DFT results

Crystal; Space group; System; Functional; Remark; Result; measured
Mg1 Te3 Zn2; #25; neutral zinc self-interstitial (Zn(i)), 24-atom simulation cell, with respect to the elemental phases; r2SCAN+D3(BJ)-ATM; doubtful: it includes the strain energy of another functional's geometry; formation enthalpy 1.84 eV; -
Co1 Ta2; #140; -; revPBE; -; mean density of states in a window of roughly ±0.2 eV centred on E_F 0.881 states/eV per atom; -
hexagonal close-packed Re; -; (11-20) slab, film 11.0 angstroms in thickness; PBEsol; -; calculated electronic band gap 0.00 eV; bulk Re (P63/mmc): band gap 0 eV (a metal, no gap)
In1 Se4 Ta4 Te4; #216; -; PET-OMat-S (machine-learned potential); -; mean atomic volume 26.9 Å³/atom; -